First-principles data

Crystal	Symmetry	Theory	Remark	E_form [eV/atom]	measured
ScRuZn2	I4/mmm	rev-vdW-DF2	-	-0.40	-
Ca2AuPd	P4/mmm	BLYP	-	-0.98	-
ordered Ga0.75Al0.25P0.5Sb0.5	Cmm2	r²SCAN	-	-0.33	-
NaNCO	Cmcm	rVV10	-	-0.32	-
InHHfF6	P1	HSE06	-	-2.92	-
CaTiPt2Sn	I-4m2	OFR2	-	-0.82	-
TiRhAu	C2/c	HSE06	-	-0.64	-
Zr2TiNi	P4mm	HSE06	doubtful: it includes the strain energy of another functional's geometry	-0.12	-
BeZn3S2Se2	R3m	PET-OMAD-S (machine-learned potential)	-	-0.78	-
ZrTiCu	Imma	OFR2	doubtful: it includes the strain energy of another functional's geometry	-0.03	-
ZrPd	P4/nmm	PBEsol+SOC	-	-0.60	ZrPd (Cm): formation enthalpy -122.6 kJ/mol (high-temperature mixing calorimetry at 1400 K)
TaNb2	Fd-3m	TPSS	doubtful: it includes the strain energy of another functional's geometry	0.16	-
Hf2GaB6	P6/mmm	MS2	-	-0.47	-
Sc3ZnN	Pm-3m	r²SCAN	-	-1.12	-
Au5Li	P4/mmm	r²SCAN+rVV10	-	-0.16	-
GaPSSe3	P1	PET-OMAD-S (machine-learned potential)	-	-0.30	-
Li2NaZnF6	Fm-3m	r²SCAN+SOC	-	-2.34	-
ordered Ga0.8Al0.2As	R3m	LDA	doubtful: it includes the strain energy of another functional's geometry	-0.34	-
WTi3C4	Amm2	r²SCAN+SOC	-	-0.24	-
Pd3Se2	R32	BLYP	doubtful: it includes the strain energy of another functional's geometry	-0.18	-
GeTe	R-3m	r²SCAN+rVV10	-	-0.07	GeTe (R3m): formation enthalpy -49.5 kJ/mol (powder, 298 K)
Cu2Ge	Fm-3m	r²SCAN	-	0.15	-
Ti6RhNi	Pm-3	MACE-MPA-0 (machine-learned potential)	-	-0.31	-
ordered Rb0.5K1.5Se	P-4m2	r²SCAN	-	-1.28	-